Calculations on W2SSe3 [P-6m2] (P-6m2 order with 15% unlike pairs) with GFN1-xTB (tight binding) yield a volume of 18.3 Å^3/atom.

Calculations on NaNO2 [Imm2] (-1.2% biaxial strain in the (100) plane) with PBE+D4 yield a volume of 13.4 Å^3/atom. In experiments on unstrained NaNO2 (Imm2), the volume is 13.83 Å³/atom (diffraction).

With DFT (PBEsol), we obtain for AlGaAs2 [P-4m2] (-0.8% biaxial strain in the (001) plane) a volume of 22.6 Å^3/atom.

With MACE-MPA-0 (machine-learned potential), we obtain for Sc2InGaO6 [R3] (-0.75% uniaxial strain along [11-20]) a volume of 11.7 Å^3/atom.

With DFT (LDA), we obtain for Pb2CaI6 [P3m1] a volume of 38.8 Å^3/atom.

With PET-OMat-S+D3(BJ) (machine-learned potential), we obtain for CdZnTe2 [P-4m2] a volume of 31.3 Å^3/atom.

Calculations on FeGeSi [Cmmm] (-3% biaxial strain in the (001) plane) with DFT (PBEsol) yield a volume of 12.4 Å^3/atom.

With DFT (PBE), we obtain for Ni4AgCuSn2 [P4/mmm] (-2% biaxial strain in the (100) plane) a volume of 13.9 Å^3/atom.

With DFT (PBEsol), we obtain for CdZn2In2O6 [R3m] a volume of 13.5 Å^3/atom.

With DFT (PBE), we obtain for La3ScO6 [R-3] (-0.5% biaxial strain in the (11-20) plane) a volume of 16.6 Å^3/atom.

Calculations on zinc-blende GaAs [F-43m] (+1.5% biaxial strain in the (001) plane) with rSCAN yield a volume of 23.3 Å^3/atom. In the lab, unstrained GaAs (F-43m) shows a volume of 22.59 Å³/atom (diffraction).

With DFT (PBEsol), we obtain for BaHfCr2O7 [Imma] a volume of 11.7 Å^3/atom.